DFT results

CoPtGeSi (space group Pmn21) / optB86b-vdW (remark: doubtful: it includes the strain energy of another functional's geometry) / energy of formation: -0.47 eV/atom
Sc2O3 (space group P-3m1), (0001) surface, 5.5 Å film / hybrid DFT (HSE06) / calculated band gap: 5.66 eV; vs experiment: bulk Sc2O3 (Ia-3): optical gap 5.65 eV (polycrystal, Tauc analysis of the UV absorption edge)
Li4SiO4 (space group Cmcm) / DFT-PBE / energy of formation: -2.39 eV/atom; vs experiment: Li4SiO4 (P21/m): formation enthalpy -552.5 kcal/mol (298 K, crystalline, from the elements)
β-Ge3N4 (space group P63/m) / HSE06@PBE / calculated smallest direct gap: 3.611 eV
ordered Ga0.5Al0.5As0.5Sb0.5 (space group R3m), neutral Ga antisite on the Al site, 28-atom supercell / DFT-PBE / mean outward shift of the defect site's first shell of neighbours: 0.011 Å / largest shift of a host atom: 0.019 Å
NbMoSSe3 (space group P3m1), Fe-on-Mo substitution (next to 6 Se), 1 of 6 replaced / r2SCAN+rVV10 / lattice constant a: 3.356 Å / lattice constant c: 25.39 Å / mean distance from the doped site to its 6 nearest neighbours: 2.467 Å / change in volume per atom: -0.701 %
SnSSe (space group P3m1), 2D form, 2-layer / DFT (LDA) / calculated smallest direct gap: 1.122 eV
InCu7O4 (space group P2/m), F-on-O substitution (4-fold site), 1 of 8 replaced / DFT-PBEsol / substitution energy: -0.16 eV
BaSnS2, (010) film, about 12 Å thick, with Pb for the outermost Ba / DFT (LDA) / electron affinity: 3.50 eV
Ga2AlN3(11-20) surface (space group P3m1), t_film = 4.7 Å / DFT-PBEsol / electron affinity: 4.12 eV
In2AlNSb2 (space group I-4m2) / DFT-PBEsol / density of states within about 0.2 eV of the Fermi level: 0.342 states/eV per atom
CsPbI2Br perovskite (space group P4/mmm) / DFT (r2SCAN) / hole mass (harmonic mean over directions): 0.159 m_e
FeCoSi (space group P-3m1), at a (0001) biaxial strain of -1.2%, indices referred to the ordered structure's axes / DFT (r2SCAN) / density of states within about 0.4 eV of the Fermi level: 0.317 states/eV per atom / spin polarisation near the Fermi level: 38.47 % / largest spin moment on one atom: 2.914 μB
TiReSi(10-10) surface (space group P-62m), t_film = 7.9 Å / DFT-PBE / surface energy: 2.70 J/m2
galena (PbS) (space group Fm-3m), Sb-on-Pb substitution, 1 of 16 replaced / SevenNet-l3i5 (machine-learned potential) / substitution energy: 0.91 eV
GaSe (space group P-6m2), neutral H interstitial, 32-atom cell, Se-rich / MACE-MPA-0+D3(BJ) (machine-learned potential) / defect formation energy: 0.92 eV
GaAl2BP4 (space group Pmm2), Si substituting for B, 1 in 4 / DFT (r2SCAN) (remark: doubtful) / substitution energy: -0.41 eV
HfO2 (space group Pca21), (100) surface, 7.8 Å film / DFT-PBEsol / ionization energy: 7.24 eV
In6Al(100) surface (space group C2/m), t_film = 11.7 Å / DFT (LDA) / density of states within about 0.2 eV of the Fermi level: 0.506 states/eV per atom
Li2Zn(11-20) surface (space group R3m), t_film = 10.0 Å / PBE+D4 / work function: 2.80 eV
ordered Ge0.25Si0.75O2 (space group Cmmm), neutral vacant Si site (site 1 of 2), 24-atom supercell / DFT (LDA) (remark: doubtful: the moment doesn't fit the electron count, so bands are partly filled on this k-mesh) / calculated widest gap near the Fermi level: 3.846 eV / calculated gap between filled and empty levels: 0.000 eV
CuPt-ordered In0.5Ga0.5P(11-20) surface (space group R3m), t_film = 4.0 Å / DFT-PBEsol / ionization energy: 4.92 eV
ordered Mg0.5Cd0.5Te (space group R3m), vanadium-on-Cd substitution, biaxially strained by +0.75% in the (0001) plane ({111} in cubic notation), 14.3% replaced by vanadium / DFT-PBEsol / net spin moment of the cell: 3 μB / largest spin moment on one atom: 2.459 μB
TaVWSi6 (space group I4mm) / DFT-PBEsol / volume: 13.4 Å³/atom
Li6AgZn(10-10) surface (space group R-3m), t_film = 3.9 Å / DFT (r2SCAN) / work function: 2.60 eV
ordered In0.25Ga0.25Al0.5N (space group P1) / DFT-PBE / mean distance from In to its 4 nearest neighbours: 2.133 Å
ordered CuGa0.5In0.5O2(11-20) surface (space group P-3m1), t_film = 7.8 Å / DFT-PBEsol / ionization energy: 4.66 eV
ZrCoH3 (space group Cmcm) / CHGNet 0.3.0 (machine-learned potential) / volume: 8.0 Å³/atom
ordered Mg0.5Hg0.5Se0.5Te0.5(11-20) surface (space group R3m), t_film = 4.4 Å / WC / ionization energy: 5.66 eV
CaHf2O5 (space group Cmcm) / HSE06@PBE / calculated widest gap near the Fermi level: 6.551 eV / calculated gap between filled and empty levels: 6.551 eV
Hg2ZnTeS2(100) surface (space group Imm2), t_film = 4.3 Å / hybrid DFT (HSE06) / electron affinity: 3.52 eV
ordered SrHf0.5Ti0.5O3 (space group P4mm) / DFT-PBEsol (remark: doubtful) / hole mass (harmonic mean over directions): 1.244 m_e